With GGA-PBEsol, we obtain for Au3In3S3Te2Se in Cm, #8 a calculated band gap of 0.00 eV.

Calculations on Hg3Zn3Se4Te2 in P3m1, #156 (under uniaxial strain of -3% in the [0001] direction) with HSEsol yield a calculated band gap of 0.51 eV.

Calculations on URhAl in P-62m with WC yield a calculated band gap of 0.00 eV. In the lab, it shows a band gap of 0 eV (a metal, no gap).

Calculations on C16H11IO in P1, #1 with rVV10 yield a calculated band gap of 1.96 eV.

With M08-HX, we obtain for C4H7BrINS2 in Cc, #9 (under uniaxial strain of -3% in the [100] direction) a calculated band gap of 5.97 eV.

Calculations on Ir3Fe3Pd in Cmcm, #63 (in the unit cell of Ir3Fe3Ni) with GGA-PBEsol yield a calculated band gap of 0.00 eV.

With HSE, we obtain for Cu2MgCl4 in Aem2 (at 1.5 GPa) a calculated band gap of 2.98 eV.

Calculations on fcc Cu (uniaxially strained by +3% along [001], zero transverse strain) with r²SCAN yield a calculated band gap of 0.00 eV. As measured, unstrained Cu (Fm-3m) has a band gap of 0 eV (a metal, no gap).

With r2SCAN+rVV10, we obtain for Mo2VS6 in C2/m a calculated band gap of 0.00 eV.

With HSE, we obtain for Cs2YScSe4 in P-3m1, #164 a calculated band gap of 2.52 eV.

With HSE12s, we obtain for Pt3IrGe4 in C2/m, #12 a calculated band gap of 0.00 eV.

Calculations on MgBeSnPbAs4 in C2, #5 (C2-ordered) with HSE yield a calculated band gap of 0.58 eV.